Computed values

Cu1 Ga1 Mg1 Rh1 [F-43m] | optB88-vdW | V/N: 14 Å³/atom
Pt1 S6 Se2 Sn3 [P3m1] | HSE06+D3(BJ) | theoretical band gap: 1.0 eV
Hf1 Ti1 Zr2 [P4/mmm] | PBEsol+SOC | formation energy per atom: 0.1 eV per atom
Al1 Ga3 O8 Zn2 [R-3m], +3% biaxial strain in the (0001) plane, other dimensions held | SevenNet-l3i5 (machine-learned potential) | strain energy: 23.31 meV/atom | mean biaxial stress (tension positive): 11.05 GPa
chalcopyrite CdGeP2 [I-42d] | HISS | V/N: 22 Å³/atom [experiment: volume = 22.15 Å³/atom (diffraction)]
Cd1 Ga1 Sb1 Se1 [R3m] | SevenNet-l3i5 (machine-learned potential) | V/N: 30 Å³/atom
Bi5 O4 Y3 [C2] | DFT-PBEsol | lowest zone-center optical phonon frequency (negative if imaginary): -211.6 cm-1
H4SnP2F2 [C2/m] | r2SCAN+D3(BJ) (remark: without LO-TO splitting) | ω_max(Γ): 2489 cm-1
anatase-type ZrO2 | SCAN | theoretical band gap: 4.5 eV [experiment: ZrO2 (phase not stated): band gap = 5.8 eV (indirect)]
Br6 Pd1 Se2 [P-1] | M06-2X | theoretical minimum direct band gap: 5.006 eV
Pd1 Sr2 [Fm-3m] | rev-vdW-DF2 | arithmetic mean of the Voigt and Reuss shear moduli: 11.47 GPa | modulus of elasticity (Hill average): 30.49 GPa | elastic stiffness constant C11: 70.94 GPa | elastic stiffness constant C12: 9.21 GPa | elastic stiffness constant C44: 5.03 GPa | Voigt-Reuss-Hill Poisson ratio ν_VRH: 0.329
O8 Pt1 S1 Se1 [Cm], -0.8% biaxial strain in the (010) plane | PET-OMat-S+D3(BJ) (machine-learned potential) (remark: without LO-TO splitting) | ω_max(Γ): 1271 cm-1
Mn1 Pt1 Se4 [P-1] | DFT-HSE06 | theoretical band gap: 0.0 eV
Al1 Ni1 Ta1 [P-6m2], on the lattice of TaNiGa | DFT-PBEsol | magnetization M: 0.0 μ_B/atom
ZnSeF [C2], +1.6% biaxial strain in the (001) plane | MACE-MPA-0+D3(BJ) (machine-learned potential) (remark: without LO-TO splitting) | ω_max(Γ): 430 cm-1
HfZrS4 [P-3m1], +2.25% biaxial strain in the (0001) plane | DFT (LDA) | strain energy: 10.32 meV/atom | mean biaxial stress (tension positive): 3.595 GPa
Mg1 Pb3 Se6 Sn2 [P3m1] | DFT (LDA) | theoretical band gap: 0.0 eV
Co2 Cs1 P2 [I4/mmm] | DFT-HSE06 | DOS near EF (about ±0.2 eV): 0.189 states/eV per atom | arithmetic mean of the Voigt and Reuss shear moduli: 50.69 GPa | modulus of elasticity (Hill average): 121.0 GPa | elastic stiffness constant C11: 174.9 GPa | elastic stiffness constant C12: 42.96 GPa | elastic stiffness constant C13: 26.48 GPa
Ti2Ag [I4/mmm], -1.5% uniaxial strain along [001] | DFT-r2SCAN (remark: without LO-TO splitting) | ω_max(Γ): 299 cm-1
Ag2 Ba1 Ga1 Zn1 [I4mm] | PET-OMAD-S (machine-learned potential) | arithmetic mean of the Voigt and Reuss shear moduli: 16.41 GPa | modulus of elasticity (Hill average): 44.76 GPa | elastic stiffness constant C11: 93.63 GPa | elastic stiffness constant C12: 24.19 GPa | elastic stiffness constant C13: 46.98 GPa | elastic stiffness constant C33: 70.50 GPa
As8 Ga9 N1 [P31m], +1.6% biaxial strain in the (10-10) plane | DFT-r2SCAN (remark: doubtful: differences from other cells or methods may come from unequal k-meshes, smearings or other settings) | lowest zone-center optical phonon frequency (negative if imaginary): 59.98 cm-1
C2 Ge1 Si3 [I-4m2], -1.5% biaxial strain in the (100) plane | DFT-HSE06 | DOS near EF (about ±0.2 eV): 0.123 states/eV per atom | strain energy: 2.231 meV/atom | mean biaxial stress (tension positive): -3.444 GPa
S5 Sn3 Te1 [P31m] | rVV10 | V/N: 25 Å³/atom
Pb1 S2 [Fd-3m] | DFT-r2SCAN | a-axis length: 10.82 angstrom | volumetric mass density: 5.683 g/cm³ | average nearest-neighbor distance ⟨dNN⟩: 2.686 angstrom | avg. distance from S to its 3 NNs: 2.686 angstrom
Ag1 In1 Se3 Zn1 [Cm], on the lattice of AgCdInSe3 | GW (G₀W₀@r2SCAN) | theoretical band gap: 0.7 eV
MnSeF [P3m1], +1.5% shear strain between [11-20] and [1-100] | rVV10 | DOS near EF (about ±0.2 eV): 0.376 states/eV per atom | average Fermi velocity: 2.814 10⁵ m/s | spin polarisation near the Fermi level: 99.72 % | maximum local spin moment: 3.771 μ_B | strain energy: 0.155 meV/atom | shear stress σs: 0.203 GPa
LuInSi2O7 [C2] | TM | directional harmonic mean hole mass ⟨1/mh*⟩⁻¹: 2.867 m₀
rock-salt GaTe [Fm-3m], +1.5% biaxial strain in the (001) plane | PET-MAD-S 1.6 (machine-learned potential) | lowest zone-center optical phonon frequency (negative if imaginary): 32.13 cm-1
Ca2 S3 Y1 [P-3m1], +1.5% uniaxial strain along [0001] | PET-OMat-S (machine-learned potential) | V/N: 23 Å³/atom
Pt5AlSi [P4/mmm] | DFT (LDA) | formation energy per atom: -0.7 eV per atom
Cu4 S3 Se3 Zr2 [Cm] | DFT-r2SCAN | V/N: 20 Å³/atom
H2AlBr5 [P1] | r2SCAN+D3(BJ) (remark: without LO-TO splitting) | ω_max(Γ): 2415 cm-1